{"compound": "GaAlBN3", "space_group": "P3m1", "system": "at 4 GPa", "method": "GW (G0W0@PBEsol)", "calculated E_gap [eV]": 4.19}
{"compound": "NbYO4", "space_group": "P-4m2, tetragonal", "method": "SevenNet-0+D3(BJ) (machine-learned potential)", "E_form [eV atom⁻¹]": -2.97}
{"compound": "c-BP", "method": "r²SCAN+rVV10", "B0 [GPa]": 173, "experimental value": "bulk modulus 173 GPa (zinc blende, elastic measurements)"}
{"compound": "Rb4HCl3", "space_group": "P4/mmm, tetragonal", "system": "(100) biaxial strain, ε = -1.5%", "method": "PBE", "energy difference ΔE with respect to the unstrained lattice [meV atom⁻¹]": 2.019, "average in-plane stress (σxx + σyy)/2 (tensile > 0) [GPa]": -0.412}
{"compound": "HgCd2S2Se", "space_group": "Imm2, orthorhombic", "method": "PET-OMAD-S (machine-learned potential)", "Hill-averaged shear modulus GH [GPa]": 15.11, "Hill-averaged Young's modulus [GPa]": 41.62, "Poisson's ratio from the Hill-averaged bulk and shear moduli": 0.377, "polycrystalline P-wave velocity [km s⁻¹]": 3.556, "speed of sound (shear waves, polycrystal) [km s⁻¹]": 1.581, "elastic Debye temperature θD [K]": 179.2}
{"compound": "TlCr2", "space_group": "I4/mmm, tetragonal", "system": "+1% strain applied along the [001] axis", "method": "LDA", "remark": "without LO-TO splitting", "ω_max(Γ) [1/cm]": 342}
{"compound": "PbHfBa2O6", "space_group": "P4/mmm, tetragonal", "system": "(001) biaxial strain, ε = +3%", "method": "r2SCAN", "calculated direct gap Eg,dir [eV]": 0.777}
{"compound": "SnGe3S4", "space_group": "Pm, monoclinic", "system": "fixed SnGe3Se4 cell", "method": "HSE03", "calculated E_gap [eV]": 1.79, "experimental value": "Ge0.75Sn0.25S (Pnma): band gap 1.4 eV (nanostructure, diffuse reflectance)"}
{"compound": "NiPt2CoFe4", "space_group": "Cm, monoclinic", "method": "PBEsol", "cell volume per atom [Å3/atom]": 12.2}
{"compound": "fcc Ni", "method": "PBEsol", "elastic stiffness constant C12 [GPa]": 186.3, "elastic stiffness constant C44 [GPa]": 148.9, "max. atomic spin moment ms [μ_B]": 0.637, "Poisson's ratio from the Hill-averaged bulk and shear moduli": 0.297, "polycrystalline P-wave velocity [km s⁻¹]": 6.329, "speed of sound (shear waves, polycrystal) [km s⁻¹]": 3.398, "experimental value": "C12 154.9 GPa (single crystal, 300 K), C44 130.9 GPa (single crystal, 4 K, 10 MHz pulse-echo), ordered moment 0.6 μB (fcc, for Ni, 0 K, neutron diffraction), Poisson's ratio 0.31 (293 K), longitudinal speed of sound 5.83 km/s (298 K, isotropic average from elastic moduli), transverse speed of sound 2.96 km/s (polycrystal, 293 K)"}
{"compound": "vacancy-ordered double perovskite Rb2SeBr6", "space_group": "Fm-3m", "system": "on the lattice of K2SeBr6", "method": "PBE+D3(BJ)", "calculated direct gap Eg,dir [eV]": 1.895}
{"compound": "ZrWS2Te2", "space_group": "P-6m2, hexagonal", "system": "(0001) biaxial strain, ε = +0.5%", "method": "rVV10", "a-axis length [Å]": 3.614, "unit-cell edge length c [Å]": 13.08, "density ρ [g cm⁻³]": 6.672, "mean nearest-neighbour (NN) spacing [Å]": 2.694, "shortest S–neighbor distance in the first coordination shell [Å]": 2.615, "longest center-to-vertex distance in the S coordination polyhedron [Å]": 2.615}
{"compound": "AlGa5As6", "space_group": "Cm, monoclinic", "method": "GFN1-xTB (tight binding)", "remark": "without LO-TO splitting", "ω_max(Γ) [1/cm]": 325}
{"compound": "GaSb", "space_group": "R-3m, rhombohedral", "method": "r²SCAN+D4", "cell volume per atom [Å3/atom]": 28.7}
{"compound": "Ni3CoTi4Si4", "space_group": "Pm, monoclinic", "method": "r²SCAN+rVV10", "calculated E_gap [eV]": 0.00}
{"compound": "GaIn3Se2S2", "space_group": "P3m1, trigonal", "system": "(0001) biaxial strain, ε = +3%", "method": "PBE+D3(BJ)", "remark": "doubtful: the gap is so narrow that the bands may be inverted", "electron band mass [m_e]": 0.23}
{"compound": "beta-MoSi2", "system": "(0001) biaxial strain, ε = +2.4%", "method": "PBEsol", "remark": "without LO-TO splitting", "ω_max(Γ) [1/cm]": 418, "experimental value": "unstrained MoSi2 (I4/mmm): highest zone-centre phonon 440 cm⁻¹ (Raman scattering)"}
{"compound": "SiGe", "space_group": "P63/mmc, hexagonal", "method": "LDA", "DOS within ~0.2 eV of EF [states/eV per atom]": 0.365, "mean Fermi velocity ⟨vF⟩ [10⁵ m/s]": 11.11, "Hill-averaged shear modulus GH [GPa]": 29.29, "Hill-averaged Young's modulus [GPa]": 78.76, "relative energy vs. the P3m1 polymorph [meV atom⁻¹]": 264.3}
{"compound": "NiPdPtFe", "space_group": "P2/m, monoclinic", "method": "EAM (force field)", "remark": "without LO-TO splitting", "ω_max(Γ) [1/cm]": 267}
{"compound": "Co4NbTa", "space_group": "P-6m2, hexagonal", "system": "(0001) biaxial strain, ε = +0.8%", "method": "PBE", "cell volume per atom [Å3/atom]": 12.8}
{"compound": "TiZrCa2O6", "space_group": "Pmm2, orthorhombic", "method": "PBE", "remark": "doubtful", "harmonic mean of the directional hole effective masses [m_e]": 1.738}
{"compound": "Nb2O5", "space_group": "C2/m", "method": "PBE", "lowest zone-center optical phonon frequency (negative if imaginary) [1/cm]": 95.88}
{"compound": "AlB3As4", "space_group": "Imm2", "system": "at 1.5 GPa", "method": "rev-vdW-DF2", "remark": "doubtful: the average over energy may be far from the value at the Fermi level itself, and can even change the other way", "DOS within ~0.4 eV of EF [states/eV per atom]": 0.160}
{"compound": "SnSe", "system": "sheet, +2% biaxial strain in its plane", "method": "r2SCAN", "remark": "doubtful: it relaxed to a cell whose proportions differ from the given one's by over 8%", "harmonic mean of the directional hole effective masses [m_e]": 0.303, "energy difference ΔE with respect to the unstrained lattice [meV atom⁻¹]": 4.895, "mean normal membrane stress (tension positive) [N/m]": 0.783}